Simulation summary

- CuBeGaSe<sub>3</sub> [No. 8]: HSE06+D3 cell volume per atom 19.5 Å³/atom
- Sc<sub>2</sub>GaS [No. 194]: r²SCAN+rVV10 elongation of the equilibrium morphology 1.53, particle flatness (Wulff model) 1, Wulff area fraction of the main facet family 52 %, weighted surface energy of the Wulff shape 1.15 J/m^2, formation energy ΔE<sub>f</sub> for a 5 nm crystallite -1.174 eV per atom, particle sphericity from the Wulff construction 0.93
- ReAlGe [I4mm], (110) surface: DFT (r2SCAN) specific surface energy 2.11 J/m^2
- Ta<sub>3</sub>Ga<sub>2</sub> [No. 127], spin-paired calculation: DFT (r2SCAN) formation energy per atom -0.36 eV per atom
- (102) ZrPdGa<sub>2</sub> surface [No. 62]: DFT (r2SCAN) specific surface energy 1.68 J/m^2
- Ti<sub>2</sub>SiC [No. 194], Be<sub>i</sub>: DFT (r2SCAN) (remark: sensitive to the k-mesh) binding energy for single-Be insertion -0.34 eV
- Ba2MgO3 [C2/c]: DFT (r2SCAN) position of the hole polaron level relative to the valence band edge 1.55 eV, self-trapping energy E<sub>ST</sub> of a hole 0.55 eV
- W3B2 [Fddd]: DFT (r2SCAN) bulk modulus B 334 GPa
- (210) Hf<sub>2</sub>TiO<sub>6</sub> surface [No. 60]: DFT (r2SCAN) specific surface energy 1.44 J/m^2
- In<sub>5</sub>As<sub>3</sub>Se<sub>3</sub> [No. 25]: the study of doping limits (r²SCAN+rVV10, against HSE06's band edges) n-type doping limit (E<sub>CBM</sub> − E<sub>F</sub>) -0.43 eV, p-type doping limit relative to the valence band maximum 0.46 eV
- Ni5IrIn3Pb3 [Pmm2]: DFT (r2SCAN) calculated band gap E<sub>g</sub> 0.00 eV
- orthorhombic magnesium germanium nitride [No. 33]: r²SCANh calculated band gap E<sub>g</sub> 4.14 eV [measured: MgGeN2 (Pna21): band gap = 4.28 eV (film, optical transmittance)]